## magnetite (Fe3O4) (Fd-3m)
phonons alone in PBEsol, with the spins held in order, at 300 K results
phonon-limited resistivity at 300 K: 293.98 μΩ cm
phonon-limited mean free path of electrons at 300 K: 1.1 nm
measured: resistivity 4000 μΩ cm (spinel, 298 K)

## Ho3O3(AsO4) (C2/m)
r2SCAN results
remark: 4f moments left out
net moment: 0.00 μB/atom

## orthorhombic BeSiO₃ (#39)
r2SCAN results
energy of formation: -2.99 eV/atom

## monoclinic Co₂Ni₄KRbO₁₂ (#12)
r2SCAN+U results
shear modulus: 40 GPa
Young's modulus: 101 GPa

## rhombohedral InYN₂ (#166)
r2SCAN+rVV10 results
volume: 13.5 Å³/atom

## triclinic Mg₂Zn₃Br₆O₈H₈ (#2)
HSE06 results
computed band gap: 2.36 eV

## hexagonal InMg₂B₂ (#187), spin-orbit: if heavy
r2SCAN results
resistivity at 300 K of a square wire 8 nm wide in r2SCAN, with any correction for spin-orbit coupling: 15.9 μΩ cm

## trigonal Mo₂Ti (10-10) surface (#164)
r2SCAN+rVV10 results
surface energy: 3.18 J/m2

## antifluorite magnesium germanide (#225)
r2SCAN results
shear modulus: 50 GPa
Young's modulus: 115 GPa
measured: shear modulus 46.9 GPa (single crystal, isotropic average of measured single-crystal elastic constants)

## tetragonal WNbSi₄ (#123)
r2SCAN results
net moment: 0.00 μB/atom

## triclinic NaKSb₂Se₄ (010) surface (#2)
r2SCAN+rVV10 results
surface energy: 0.20 J/m2

## orthorhombic NbTaNa₂O₄ (#51)
r2SCAN results
volume: 10.8 Å³/atom

## monoclinic NdSe₂ (neodymium diselenide) (#14)
r2SCAN+rVV10 results
shear modulus: 42 GPa
Young's modulus: 105 GPa

## orthorhombic Ti₂O₃ (titanium(III) oxide) (#71), gap: own, wavelength: 390, thickness: 30
r2SCAN+U with independent particles and r2SCAN+U's gap results
spread of the onset of absorption between polarisations: 0.10 eV
absorption coefficient at 390 nm: 6.40 per μm
limiting solar efficiency of a film 30 nm thick: 1.6 %
electronic permittivity by independent particles: 5.36
measured: Ti2O3 (R-3c): electronic permittivity 31.2 (in the basal plane, IR reflectance oscillator fit)

## monoclinic Na₂Mg₂AlP₃O₁₂ (100) surface (#5)
r2SCAN results
surface energy: 0.66 J/m2

## orthorhombic TaAg₂CsTe₃Se (#40)
PBEsol results
computed least direct gap: 1.34 eV
computed band gap with spin-orbit coupling: 1.18 eV